First-principles data

* TaIr$_5$ (C2/m, monoclinic), on the lattice of TaPt5: PET-OMat-S (machine-learned potential) B$_0$ 248 GPa
* ScYSe3 (P21/m), on the lattice of ScBiSe3: SevenNet-l3i5 (machine-learned potential) B$_0$ 29 GPa
* Rb$_2$PtC$_6$N$_6$ (P$\bar{3}$1m, trigonal): r2SCAN meta-GGA B$_0$ 15 GPa
* MgIr2Al2 (Pmmn): PET-MAD-S 1.6 (machine-learned potential) B$_0$ 135 GPa
* fluorite-type PdH$_2$: DFT (PBEsol) B$_0$ 170 GPa
* MgSbTe$_2$I (C2/m, monoclinic): DFT (PBEsol) B$_0$ 27 GPa
* Ta$_7$Ni (I4/mmm, tetragonal): PET-OMat-S (machine-learned potential) B$_0$ 191 GPa
* NiCu$_4$S$_5$ (I$\bar{4}$, tetragonal): MACE-MPA-0 (machine-learned potential) B$_0$ 75 GPa
* Pb$_2$SnSSe$_2$ (P$\bar{3}$m1, trigonal): PET-MAD-S 1.6 (machine-learned potential) B$_0$ 51 GPa
* CsCl-type MgY: HSE12+SOC B$_0$ 45 GPa [experiment: bulk modulus = 42 GPa (Voigt average from measured stiffnesses)]
* GeSe2 (P-3m1): r2SCAN+rVV10 B$_0$ 38 GPa
* GaAl3P3As (R3m): HSE06 hybrid DFT B$_0$ 86 GPa
* Li$_3$NbO$_4$ (I$\bar{4}$3m, cubic): DFT (PBEsol) B$_0$ 101 GPa
* ordered Sn$_{0.8}$Ge$_{0.2}$Te (I4/mmm, tetragonal): PET-OMAD-S (machine-learned potential) B$_0$ 41 GPa [experiment: Sn0.8Ge0.2Te (alloy, Fm-3m): bulk modulus = 36.89 GPa (diamond-anvil synchrotron X-ray diffraction at room temperature)]
* Ti$_5$Fe$_3$ (Cmmm, orthorhombic): MACE-MPA-0 (machine-learned potential) B$_0$ 159 GPa
* Cu3Ag6In2 (C2/m), on the lattice of Au3Ag6In2: MACE-MPA-0 (machine-learned potential) B$_0$ 49 GPa
* Pt$_3$Ni$_4$Cu (I4/mmm, tetragonal): EAM (force field) B$_0$ 196 GPa
* Nb$_{10}$Si$_7$ (P$\bar{3}$1m, trigonal): HSE06 hybrid DFT B$_0$ 207 GPa
* Ir3Pd2 (I4/mmm): PET-OMat-S (machine-learned potential) B$_0$ 256 GPa
* Ag$_2$UO$_4$ (I4/mmm, tetragonal): DFT (PBEsol) B$_0$ 112 GPa
* Ba$_2$CaS$_3$ (P$\bar{3}$m1, trigonal): SevenNet-0+D3(BJ) (machine-learned potential) B$_0$ 51 GPa
* Cd$_4$S$_2$SeTe (P3m1, trigonal): PET-MAD-S 1.6 (machine-learned potential) B$_0$ 50 GPa
* BaMg$_5$Au$_2$ (Immm, orthorhombic): MACE-MPA-0 (machine-learned potential) B$_0$ 36 GPa
* SrLa$_2$Se$_2$F$_4$ (I4/mmm, tetragonal), on the lattice of SrLa2S2F4: r2SCAN meta-GGA B$_0$ 108 GPa
* In$_7$P$_2$As$_4$Sb (R3m, rhombohedral): PET-OMAD-S+D3(BJ) (machine-learned potential) B$_0$ 58 GPa
* Na$_2$WF$_6$ (Immm, orthorhombic): DFT (PBEsol) B$_0$ 61 GPa
* La$_2$FeAlO$_6$ (C2/m, monoclinic): MACE-MPA-0 (machine-learned potential) B$_0$ 162 GPa
* TiNb$_2$AlC$_2$ (P6$_3$/mmc, hexagonal): HSE06 hybrid DFT B$_0$ 211 GPa
* Na$_2$LaScTe$_4$ (P2/m, monoclinic), on the lattice of Na2YScTe4: PET-OMat-S (machine-learned potential) B$_0$ 36 GPa
* TaRuFeAl (F-43m): r2SCAN meta-GGA B$_0$ 246 GPa
* Mg10N4SeS3 (P1): PET-OMAD-S (machine-learned potential) B$_0$ 87 GPa
* SiP$_2$O$_6$F$_2$ (P$\bar{3}$, trigonal): SevenNet-0+D3(BJ) (machine-learned potential) B$_0$ 25 GPa